DFT results

We ran rMS-RPBEl on Hf$_4$IrAuSi$_4$ (space group No. 83) and found that its theoretical band gap is 0.00 eV.
We ran HSE06 on MgY$_3$Pd$_2$CuAl$_2$ (space group No. 38) and found that its theoretical band gap is 0.00 eV.
When γ-Ag$_2$WO$_4$ is calculated with HSE06, the theoretical band gap is 3.34 eV. Experiment gives it a band gap of 3.21 eV (powder, diffuse reflectance).
We ran PBEsol+DMFT on $\mathrm{Cu_{Fe}}$ (next to 4 Fe and 4 Ge) in Fe$_2$CoGe (space group No. 216) (x_Cu = 12.5%) and found that its largest lasting moment of a d shell in the paramagnet is 2.474 μB and its largest instantaneous moment of a d shell is 2.688 μB.